Computed values

Calculations on Mn2CsP2 (space group I4/mmm) with LDA yield a volume per atom of 19.8 Å³/atom. Experiment gives it a volume of 23.87 Å³/atom (diffraction).